- AlAsIn$_{3}$P$_{3}$ (Cm), biaxially strained by +1.2% in the (010) plane: GGA-PBEsol mean atomic volume 25 Å^3/atom
- yttrium sulfide (Y$_{2}$S$_{3}$) (P$\bar{3}$m1): HSE mean atomic volume 23 Å^3/atom; vs lab value: Y2S3 (P21/m): volume = 23.57 Å³/atom (293 K, diffraction)
- palladium silver telluride Pd$_{5}$Ag$_{2}$Te (I4mm), uniaxial strain ∥ [001]: -2.4%: r²SCAN mean atomic volume 17 Å^3/atom
- indium gallium phosphide In$_{2}$Ga$_{3}$P$_{5}$ (Cm), uniaxial strain ∥ [010]: +2.4%: GGA-PBEsol mean atomic volume 22 Å^3/atom
- RuCo4Al5 (P4/mmm): r²SCAN+rVV10 mean atomic volume 12 Å^3/atom
- Hf$_{2}$S$_{2}$Se$_{4}$Sn (P3m1), pressure: 3 GPa: r²SCAN+D3(BJ) mean atomic volume 23 Å^3/atom
- hafnium zirconium tantalum nitride Hf$_{3}$Zr$_{3}$Ta$_{2}$N$_{2}$ (Fmmm): rev-vdW-DF2 mean atomic volume 18 Å^3/atom
- magnesium zinc telluride MgZnTe$_{2}$ (Pmn2$_{1}$), uniaxial strain ∥ [100]: +3%: HSE mean atomic volume 32 Å^3/atom
- intermetallic PdSn$_{3}$ (Pmmn), biaxially strained by +0.5% in the (001) plane: r²SCAN mean atomic volume 24 Å^3/atom; vs lab value: unstrained PdSn3 (Cmce): volume = 22.45 Å³/atom (diffraction)
- carbon ditelluride (CTe$_{2}$) (Ibam), initial space group C2/c: r²SCAN+rVV10 mean atomic volume 34 Å^3/atom
- intermetallic BaCdZnBi$_{2}$ (Cmc2$_{1}$): MACE-MPA-0 (machine-learned potential) mean atomic volume 33 Å^3/atom
- Al$_{4}$As$_{3}$GaN$_{2}$ (I$\bar{4}$m2), pressure: 6 GPa: PET-OMat-S (machine-learned potential) mean atomic volume 16 Å^3/atom
- magnesium titanium tin oxide Mg$_{4}$TiSnO$_{8}$ (P$\bar{1}$): r²SCAN mean atomic volume 12 Å^3/atom
- CInOY (P6$_{3}$mc): AM05 mean atomic volume 15 Å^3/atom
- B2 RuV, pressure: 8 GPa: vdW-DF-cx mean atomic volume 13 Å^3/atom; vs lab value: RuV (Pm-3m) at ambient pressure: volume = 13.37 Å³/atom (diffraction)
- magnesium lead tin selenide MgPb$_{3}$Sn$_{2}$Se$_{6}$ (P3m1), uniaxial strain ∥ [11$\bar{2}$0]: -2%: GGA-PBEsol mean atomic volume 26 Å^3/atom
- yttrium aluminum sulfide Y$_{4}$AlS$_{3}$ (I4/mmm): PET-OMat-S (machine-learned potential) mean atomic volume 23 Å^3/atom
- WTeO6 (P6/mmm), +2.4% biaxial strain in the (11-20) plane: r²SCAN mean atomic volume 15 Å^3/atom
- S$_{2}$Se$_{4}$WZr$_{2}$ (P3m1): r²SCAN+D3(BJ) mean atomic volume 23 Å^3/atom
- silver tin antimonide AgSn$_{2}$Sb (R$\bar{3}$m), biaxially strained by -1.5% in the (0001) plane: DFT-LDA mean atomic volume 25 Å^3/atom
- potassium cyanide (KCN) (Cc), pressure: 0.5 GPa: PET-OMAD-S (machine-learned potential) (remark: doubtful: it relaxed to a cell whose proportions differ from the given one's by over 8%) mean atomic volume 22 Å^3/atom
- magnesium hafnium boride MgHf$_{2}$B$_{6}$ (P6/mmm): PET-MAD-S 1.6 (machine-learned potential) mean atomic volume 10 Å^3/atom
- Cd$_{6}$SSe$_{4}$Te (C2/m): r²SCAN mean atomic volume 23 Å^3/atom
- Re (P63/mmc): MACE-MPA-0 (machine-learned potential) mean atomic volume 15 Å^3/atom